DFT results

r2SCAN gives Cs substituting for Rb in Rb2SeF4Br2 (I4/mmm) (1 in 8) a calculated max. energy gap near EF of 2.292 eV and a calculated ε(lowest unoccupied) − ε(highest occupied) of 2.292 eV.
LDA gives a neutral Ge-on-Cd antisite in Na2CdGeO4 (I-4) (40-atom cell) a calculated max. energy gap near EF of 1.379 eV and a calculated ε(lowest unoccupied) − ε(highest occupied) of 1.379 eV.
PBEsol predicts that Ta-site Se in rhombohedral double perovskite TaBiBa2O6 (on 1 of 4 sublattice sites) has a calculated max. energy gap near EF of 1.735 eV and a calculated ε(lowest unoccupied) − ε(highest occupied) of 0.000 eV. Experimentally, TaBiBa2O6 (R-3) has a band gap of 3.2 eV (film, 40 nm, optical absorption).
HSE06 predicts that neutral Zn on the S site in ordered ZnS0.25Se0.75 (P3m1, trigonal) (cell size N_atoms = 32) has a calculated max. energy gap near EF of 1.133 eV.
OFR2 predicts that Ba-site Lu in ZrBaSiO5 (C2/c, monoclinic) (on 1 of 4 sublattice sites) has a calculated max. energy gap near EF of 3.816 eV and a calculated ε(lowest unoccupied) − ε(highest occupied) of 0.000 eV.
BLYP gives a neutral Se vacancy (next to 1 Al) in a sheet of AlInSe3 (cell size N_atoms = 45) a calculated max. energy gap near EF of 1.404 eV and a calculated ε(lowest unoccupied) − ε(highest occupied) of 1.404 eV.
DD-RSH-CAM+SOC gives YLi3As2 (C2/m, monoclinic) a calculated max. energy gap near EF of 0.557 eV and a calculated ε(lowest unoccupied) − ε(highest occupied) of 0.557 eV.
DD-r²SCANH predicts that a neutral Zn vacancy (4-fold site) in ordered Mg0.5Zn1.5SiO4 (Imm2, orthorhombic) (cell size N_atoms = 28) has a calculated max. energy gap near EF of 3.541 eV, a calculated ε(lowest unoccupied) − ε(highest occupied) of 0.000 eV, a cell spin magnetic moment of 2 Bohr magnetons and a maximum spin magnetic moment on a single atom of 0.441 Bohr magnetons.